We ran r2SCAN on Ir₂Ba₃O₇ in I4/mmm, no. 139 and found that its bulk modulus is 140 GPa.
We ran r2SCAN on Ba₄Ge₃O₁₀ in C2, no. 5 and found that its bulk modulus is 58 GPa.
When spinel cobalt chromite is calculated with r2SCAN+U, the bulk modulus is 198 GPa. When it is measured, the bulk modulus is 209 GPa (powder, synchrotron XRD in diamond anvil cell).
We ran r2SCAN on Zn₄Ru₃Ni₉Ba₇KGeAs₁₅ in Pmm2, no. 25 and found that its bulk modulus is 59 GPa.
We ran r2SCAN on LaPrHo2Sb2Se2 in I4/mmm and found that its bulk modulus is 70 GPa.
When Bi₆InMg₈ in R3̄, no. 148 is calculated with r2SCAN+rVV10, the bulk modulus is 41 GPa.
We ran r2SCAN+U on Rb2SrPbF6 in P21/c and found that its bulk modulus is 43 GPa.
We ran r2SCAN+rVV10 on Ti₅NaO₄ in R3m, no. 160 and found that its bulk modulus is 175 GPa.
We ran r2SCAN on L12 PtCo₃ and found that its bulk modulus is 208 GPa.
When Mg₂Ba₈Li₆NF₂₃ in Pmmn, no. 59 is calculated with r2SCAN, the bulk modulus is 79 GPa.
We ran r2SCAN on V₃Mg₂Li₄CsSi₁₂O₃₆ in C2, no. 5 and found that its bulk modulus is 45 GPa.
We ran r2SCAN on sodium bismuth sulfide in Fdd2, no. 43 and found that its bulk modulus is 31 GPa.